GGA-PBEsol run on hexagonal Ag3In intermetallic (P6_3/mmc) finished: V/N = 17.7 Å³ per atom [experimental value: Ag3In (Pm-3m): volume = 17.79 Å³/atom (diffraction)]
r²SCAN run on HIrS2 (R3m) finished: V/N = 16.7 Å³ per atom
GGA-PBEsol run on PbSn2Se3 (Immm) finished: V/N = 27.0 Å³ per atom
PET-OMAD-S (machine-learned potential) run on tetragonal BeGaAlSe4 (beryllium gallium aluminum selenide) (I-4) finished: V/N = 22.0 Å³ per atom
GGA-PBEsol run on Ca2PdZn2 (Immm) finished: V/N = 21.2 Å³ per atom
PET-OMat-S (machine-learned potential) run on tetragonal Sn4PbGeSi2 (I-4) finished: V/N = 31.2 Å³ per atom
PET-OMat-S (machine-learned potential) run on orthorhombic SnSi7 (tin silicide) (Pmm2), under 1.5 GPa finished: V/N = 21.6 Å³ per atom
B1WC run on rhombohedral Ba3Ca3Bi2SbH3 (R32) finished: V/N = 28.0 Å³ per atom
MS0 run on SrAg2Se2 (I4/mmm) finished: V/N = 23.4 Å³ per atom
PET-OMat-S (machine-learned potential) run on rhombohedral SrCO3 (R32) finished: V/N = 14.9 Å³ per atom [experimental value: SrCO3 (Pnma): volume = 12.84 Å³/atom (diffraction)]
rVV10 run on tetragonal MnFeTe2 (manganese iron telluride) (P-4m2) (remark: doubtful: the cells may be in different spin or electronic states, so their differences needn't come from the stated change) finished: V/N = 22.6 Å³ per atom
GGA-PBEsol run on orthorhombic BaBi2O4 (barium bismuth oxide) (Cmcm) finished: V/N = 17.1 Å³ per atom